Calculated properties

* tetragonal Ba2Au2Al6Si3 [I4mm, No. 107]: PBEsol, at 300 K with vibrations mean atomic volume at T = 300 K from the PBEsol functional with lattice vibrations 20.50 Å³/atom
* cubic Rh3Pb3Sn4 [Im-3m, No. 229]: PBEsol, at 300 K with vibrations mean atomic volume at T = 300 K from the PBEsol functional with lattice vibrations 21.89 Å³/atom
* tetragonal Ho2ThMgAs4 [P4/mmm, No. 123]: PBEsol, at 300 K with vibrations mean atomic volume at T = 300 K from the PBEsol functional with lattice vibrations 24.35 Å³/atom
* tetragonal LuCo2B2 [I4/mmm, No. 139]: PBEsol, at 300 K with vibrations mean atomic volume at T = 300 K from the PBEsol functional with lattice vibrations 10.80 Å³/atom
* Tm4RhHg3 [P4/mmm]: PBEsol, at 300 K with vibrations mean atomic volume at T = 300 K from the PBEsol functional with lattice vibrations 22.47 Å³/atom
* orthorhombic Yb2Hg [Pnma, No. 62]: PBEsol, at 300 K with vibrations mean atomic volume at T = 300 K from the PBEsol functional with lattice vibrations 27.43 Å³/atom
* tetragonal Ba2TaNb4O9 [P4/mmm, No. 123]: PBEsol, at 300 K with vibrations mean atomic volume at T = 300 K from the PBEsol functional with lattice vibrations 13.24 Å³/atom
* Na3AlF6 [P-31c]: PBEsol, at 300 K with vibrations mean atomic volume at T = 300 K from the PBEsol functional with lattice vibrations 13.51 Å³/atom; vs expt.: Na3AlF6 (P21/c): volume = 11.75 Å³/atom (diffraction)
* D022 NbAl3 [I4/mmm]: PBEsol, at 300 K with vibrations mean atomic volume at T = 300 K from the PBEsol functional with lattice vibrations 15.82 Å³/atom
* orthorhombic Zn5Al [Cmmm, No. 65]: PBEsol, at 300 K with vibrations mean atomic volume at T = 300 K from the PBEsol functional with lattice vibrations 14.95 Å³/atom
* thiospinel CuIr2S4 [Fd-3m, No. 227]: PBEsol, at 300 K with vibrations mean atomic volume at T = 300 K from the PBEsol functional with lattice vibrations 16.86 Å³/atom; vs expt.: volume = 17.05 Å³/atom (295 K, diffraction)
* tetragonal ThOsBN [P4/nmm, No. 129]: PBEsol, at 300 K with vibrations mean atomic volume at T = 300 K from the PBEsol functional with lattice vibrations 13.73 Å³/atom
* orthorhombic CaPbSn [Cmcm, No. 63]: PBEsol, at 300 K with vibrations mean atomic volume at T = 300 K from the PBEsol functional with lattice vibrations 28.58 Å³/atom
* Ba4Ag3 [I-43d]: PBEsol, at 300 K with vibrations mean atomic volume at T = 300 K from the PBEsol functional with lattice vibrations 37.59 Å³/atom
* NbRh3 [Pm-3m]: PBEsol, at 300 K with vibrations mean atomic volume at T = 300 K from the PBEsol functional with lattice vibrations 14.32 Å³/atom; vs expt.: volume = 14.34 Å³/atom (diffraction)
* ThB6 [Pm-3m]: PBEsol, at 300 K with vibrations mean atomic volume at T = 300 K from the PBEsol functional with lattice vibrations 9.87 Å³/atom; vs expt.: volume = 9.94 Å³/atom (diffraction)